Calculated properties

When Cu3Co3Te2O16 (space group P1, triclinic) is calculated with HSE06, the theoretical Eg^dir is 1.52 eV and the theoretical Eg^SOC is 1.45 eV.
We ran HSE06 on AgZnPS4 (space group I-4, tetragonal) and found that its theoretical Eg^dir is 3.68 eV and its theoretical Eg^SOC is 3.55 eV. Experiment gives AgZnPS4 (Pna21) a band gap of 2.76 eV (powder, optical gap).